DFT results

SrMgCu2 (R3m, No. 160), constrained to the SrMgZn2 lattice
functional: optB88-vdW
density of states within about 0.2 eV of the Fermi level: 0.476 states/eV per atom
mean Fermi velocity: 6.504 10⁵ m/s

TiPt2Se4Te2 (P-3m1, No. 164)
functional: v2-sregTM
density of states within about 0.2 eV of the Fermi level: 0.347 states/eV per atom
spin polarisation near the Fermi level: 49.98 %
largest spin moment on one atom: 0.229 μB

TaV3P2 (I4mm)
functional: MS-B86bl
density of states within about 0.2 eV of the Fermi level: 0.682 states/eV per atom

Ta4Mo3 (R-3m, No. 166)
functional: WC
density of states within about 0.2 eV of the Fermi level: 0.723 states/eV per atom

Sc3Zn2Ga (P-3m1, No. 164), +0.8% biaxial strain parallel to (0001)
functional: GGA-PBEsol
density of states within about 0.2 eV of the Fermi level: 0.803 states/eV per atom
energy relative to the unstrained cell: 1.483 meV/atom
mean in-plane stress, positive in tension: 1.655 GPa

ordered LaIn0.5Ga1.5Al2 (Amm2, No. 38), -1.6% [001] uniaxial strain
functional: SCAN
density of states within about 0.2 eV of the Fermi level: 0.504 states/eV per atom

palladium, (111) biaxial strain, ε∥ = +1.5%, ε⊥ = 0
functional: TPSS
density of states within about 0.2 eV of the Fermi level: 2.285 states/eV per atom
mean Fermi velocity: 2.811 10⁵ m/s
Drude plasma energy (mean over directions): 7.075 eV
Drude plasma energy (in the basal plane): 6.982 eV
Drude plasma energy (along c): 7.257 eV
resistivity times mean free path, ρλ (mean over directions): 4.379 10⁻¹⁶ Ω m²
expt.: unstrained Pd (Fm-3m): plasma energy = 5.46 eV (Drude fit by eye to infrared optical constants), plasma energy = 5.67 eV (from infrared Drude fit, optical), plasma energy = 6.5 eV (crystalline, Drude range up to 0.16 eV, damping 0.16 eV, optical)

Mo2Ru (I4/mmm, No. 139), constrained to the Ta2Ru lattice
functional: GGA-PBEsol
density of states within about 0.2 eV of the Fermi level: 1.347 states/eV per atom
mean Fermi velocity: 3.784 10⁵ m/s
Drude plasma energy (mean over directions): 6.530 eV
Drude plasma energy (in the basal plane): 6.832 eV
Drude plasma energy (along c): 5.880 eV
resistivity times mean free path, ρλ (mean over directions): 5.435 10⁻¹⁶ Ω m²